CH<sub>4</sub> in #15 by PBEsol+D3(BJ) => min. optical phonon freq. at Γ (imag. as negative) 53.10 cm⁻¹
Cu3Ga in I4/mmm by r²SCAN => calculated band gap E<sub>g</sub> 0.00 eV
Tl<sub>2</sub>RbKO<sub>2</sub> in #8, -0.8% equibiaxial strain in (010) by TPSSh => calculated band gap E<sub>g</sub> 1.85 eV
Sc3CuGa5 in P-62m by PET-OMat-S (machine-learned potential) => K<sub>0</sub> 85 GPa
InAgMg<sub>2</sub>Se<sub>4</sub> in #121, -1.5% equibiaxial strain in (100) by HSE => mean atomic volume 27.0 Å³/atom
Sn4As7N in R3 by GGA-PBEsol => formation energy per atom 0.12 eV per atom
Ti<sub>3</sub>C in #63 by PET-OMat-S (machine-learned potential) => mean atomic volume 13.4 Å³/atom
VZn<sub>2</sub>N<sub>3</sub> in #36 by GLLB-SC => calculated band gap E<sub>g</sub> 2.15 eV [lab value: VZn2N3 (alloy, P63mc): band gap = 2.15 eV (film, optical transmittance edge)]